{"compound": "GaN", "system": "+0.5% uniaxial strain along [11-20]", "method": "PET-OMat-S (machine-learned potential)", "lowest optical-branch frequency at the BZ center (negative for an imaginary mode) [cm-1]": 146.7}
{"compound": "AlN", "space_group": "Fm-3m, #225", "method": "MS2", "atomic volume [A^3/atom]": 8.3, "observed": "AlN (P63mc): volume 10.43 Å³/atom (diffraction)"}
{"compound": "CdZnGe2O6", "space_group": "R3, #146", "method": "GGA-PBEsol", "atomic volume [A^3/atom]": 10.7}
{"compound": "Al4AsPSb2", "space_group": "Pm, #6", "method": "GGA-PBE", "bulk modulus B [GPa]": 60}
{"compound": "Sn3SiO8", "space_group": "Cmmm, #65", "method": "GGA-PBE", "longest Sn–X distance (X = first-shell neighbor) [Å]": 2.105}
{"compound": "Ba2ZrTiO6", "space_group": "P4/mmm, #123", "system": "at 10 GPa", "method": "PW91", "calculated smallest valence-to-conduction band gap at the same k-point [eV]": 2.070}
{"compound": "NiCu", "space_group": "C2/m", "system": "+2.4% uniaxial strain along [010], other dimensions held", "method": "DFT-LDA", "average nearest-neighbor distance ⟨d_NN⟩ [Å]": 2.424, "shortest Ni nearest-neighbour distance [Å]": 2.423, "longest Ni–X distance (X = first-shell neighbor) [Å]": 2.513}
{"compound": "Hf2ZrVSe8", "space_group": "P-3m1, #164", "method": "HSEsol", "largest local spin magnetic moment μ_spin [μ_B]": 1.380}
{"compound": "ScGaO3", "space_group": "R32, #155", "system": "on the lattice of InGaO3", "method": "GGA-PBEsol", "effective mass of electrons [m_0]": 0.40}
{"compound": "Ni4GeSi3", "space_group": "R3", "method": "revPBE", "density of states N(E) averaged over approximately E_F ± 0.2 eV [states/eV per atom]": 0.362}
{"compound": "InGaSSe", "space_group": "P-6m2", "system": "+1.5% biaxial strain in the (0001) plane", "method": "r²SCAN+D4", "atomic volume [A^3/atom]": 26.1}
{"compound": "Nb2TaRu3", "space_group": "P4/mmm", "method": "PET-OMAD-S (machine-learned potential)", "lowest optical-branch frequency at the BZ center (negative for an imaginary mode) [cm-1]": 49.05}
{"compound": "ZnSnP2", "space_group": "P-4m2, #115", "method": "GGA-PBE", "lattice parameter a [Å]": 4.043, "unit cell dimension c [Å]": 5.679, "D_calc [g/cm^3]": 4.401, "average nearest-neighbor distance ⟨d_NN⟩ [Å]": 2.434, "observed": "ZnSnP2 (chalcopyrite, I-42d): density 4.53 g/cm³ (from lattice constants)"}
{"compound": "SrCaMg4Sb4", "space_group": "P2/m, #10", "method": "GGA-PBEsol", "remark": "without LO-TO splitting", "highest optical phonon frequency at Γ [cm-1]": 264}
{"compound": "Ti7CN6", "space_group": "R-3m, #166", "system": "-1.2% uniaxial strain along [0001]", "method": "GGA-PBE", "calculated E_g [eV]": 0.00}
{"compound": "Hf3N2O3", "space_group": "Cmcm, #63", "system": "+0.75% uniaxial strain along [001]", "method": "rev-vdW-DF2", "calculated smallest valence-to-conduction band gap at the same k-point [eV]": 3.554}
{"compound": "Zn8SnSiGe2", "space_group": "I4/mmm, #139", "method": "DFT-LDA", "atomic volume [A^3/atom]": 17.3}
{"compound": "double perovskite Ca2TiSiO6", "system": "+3% biaxial strain in the (001) plane", "method": "GGA-PBEsol", "energy relative to the unstrained structure [meV per atom]": 21.40, "mean in-plane stress σ_∥ (positive = tensile) [GPa]": 10.69}
{"compound": "WCl6", "space_group": "Im-3m, #229", "system": "-0.5% biaxial strain in the (001) plane", "method": "HSE06 hybrid DFT", "calculated E_g [eV]": 2.57}
{"compound": "LaYO3", "space_group": "P-3m1, #164", "system": "-0.5% biaxial strain in the (10-10) plane", "method": "r2SCAN meta-GGA", "energy relative to the unstrained structure [meV per atom]": 0.226, "mean in-plane stress σ_∥ (positive = tensile) [GPa]": -0.488}
{"compound": "Mg2HgZnTe4", "space_group": "Cm", "method": "PET-OMat-S (machine-learned potential)", "formation energy per atom [eV atom⁻¹]": -0.58}
{"compound": "WS3", "space_group": "P6/mmm, #191", "method": "GGA-PBE", "remark": "doubtful", "density of states N(E) averaged over approximately E_F ± 0.4 eV [states/eV per atom]": 0.573}
{"compound": "cotunnite-type PbBr2", "space_group": "Pnma, #62", "method": "GGA-PBEsol", "D_calc [g/cm^3]": 6.841, "average nearest-neighbor distance ⟨d_NN⟩ [Å]": 2.975, "lattice parameter a [Å]": 7.943, "unit-cell parameter b [Å]": 4.676, "unit cell dimension c [Å]": 9.593, "avg. 1NN shell distance (Br site) [Å]": 3.106, "observed": "density 6.66 g/cm³ (298 K), a = 8.059, b = 4.732, c = 9.54 Å (diffraction, on the paper's own axes)"}
{"compound": "SiTeBr2", "space_group": "C2/m", "method": "rVV10", "atomic volume [A^3/atom]": 28.8}
{"compound": "Zr2TaNbSi4", "space_group": "P2/m, #10", "system": "+2% biaxial strain in the (100) plane", "method": "r2SCAN meta-GGA", "density of states N(E) averaged over approximately E_F ± 0.2 eV [states/eV per atom]": 0.548, "energy relative to the unstrained structure [meV per atom]": 6.129, "mean in-plane stress σ_∥ (positive = tensile) [GPa]": 2.596}
{"compound": "ThBi2", "space_group": "P4/nmm", "method": "r2SCAN meta-GGA", "remark": "doubtful", "density of states N(E) averaged over approximately E_F ± 0.2 eV [states/eV per atom]": 0.382}
{"compound": "Hf3NbS8", "space_group": "P2/m, #10", "method": "r²SCAN+D3(BJ)", "lattice parameter a [Å]": 6.170, "unit-cell parameter b [Å]": 3.549, "unit cell dimension c [Å]": 11.72, "D_calc [g/cm^3]": 5.724, "average nearest-neighbor distance ⟨d_NN⟩ [Å]": 2.511, "lattice angle β of the conventional cell [°]": 90.17}
{"compound": "Ga2AlBN4", "space_group": "Pm, #6", "system": "-1% biaxial strain in the (001) plane", "method": "GGA-PBEsol", "energy relative to the unstrained structure [meV per atom]": 2.933, "mean in-plane stress σ_∥ (positive = tensile) [GPa]": -4.753}
{"compound": "LiPtAgGa", "space_group": "F-43m", "method": "PET-OMAD-S (machine-learned potential)", "formation energy per atom [eV atom⁻¹]": -0.42}
{"compound": "GaAl2PAs2", "space_group": "P3m1, #156", "system": "+1.5% uniaxial strain along [0001]", "method": "GGA-PBE", "effective mass of electrons [m_0]": 0.08}
{"compound": "YAl4BN6", "space_group": "P3m1, #156", "system": "at 12 GPa", "method": "DFT-LDA", "hole eff. mass (directional harmonic avg.) [m_0]": 0.997}
{"compound": "SnSiO4", "space_group": "Cmmm", "system": "+3.6% shear strain between [100] and [001]", "method": "CHGNet 0.3.0 (machine-learned potential)", "lowest optical-branch frequency at the BZ center (negative for an imaginary mode) [cm-1]": 127.7}